Calculated properties

PtFe2O4 (Imma) was studied in DFT (r2SCAN), where its highest spin moment of any atom equals 3.690 μ_B.

Within DFT (r2SCAN), ordered SnS1.5Te0.5 (C2) is found to have a volume of 32.3 A^3/atom.

Within DFT (PBE), NaLuSe2 (R-3m) is found to have a density of 5.886 g/cc, an average nearest-neighbor distance ⟨d_NN⟩ of 2.882 Å, an a of 4.069 Å, a c-axis lattice parameter of 21.00 Å and a Se-site bond length averaged over the 6 nearest neighbours of 2.933 Å.

Within PET-OMAD-S (machine-learned potential), 4H-carborundum (biaxial ε_∥ = -0.8%, (11-20) plane) is found to have an energy relative to the unstrained structure of 2.224 meV atom⁻¹ and a mean in-plane stress σ_∥ (positive = tensile) of -4.335 GPa.

GdIn (Pm-3m) was studied in DFT (r2SCAN), where its volume equals 27.2 A^3/atom. Measurements on GdIn (Pm-3m) find a volume of 28.09 Å³/atom (diffraction).

BN (P63/mmc) (+2.4% biaxial strain in the (0001) plane) was studied in GW (G0W0@PBEsol), where its calculated VBM–CBM gap equals 4.97 eV. In the lab, unstrained BN (hexagonal, P63/mmc) shows a band gap of 6.4 eV (approximate).

Within AM05, K2TaSbO6 (Fm-3m) is found to have a calculated minimum direct band gap of 1.950 eV.

Hf2MoNbN4 (P-6m2) was studied in PET-MAD-S 1.6 (machine-learned potential) (remark: without LO-TO splitting), where its top zone-centre optical mode equals 669 cm⁻¹.

YScN2 (P4/mmm) was studied in PET-OMat-S (machine-learned potential), where its volume equals 13.2 A^3/atom.

Within revTPSS, ordered W0.375Mo0.625N (P3m1) (biaxial ε_∥ = +3%, (0001) plane) (remark: doubtful: the average over energy may be far from the value at the Fermi level itself, and can even change the other way) is found to have a D(E) averaged from about 0.4 eV below to about 0.4 eV above E_F of 0.383 states/eV per atom.

Within EAM (force field), Mo3TaCo12 (R-3m) is found to have a volume of 12.3 A^3/atom.

Within DFT (LDA), Cs2InBiCl6 (P4/mmm) (+4.5% [110]/[001] shear strain) (remark: doubtful) is found to have a D(E) averaged from about 0.2 eV below to about 0.2 eV above E_F of 0.161 states/eV per atom.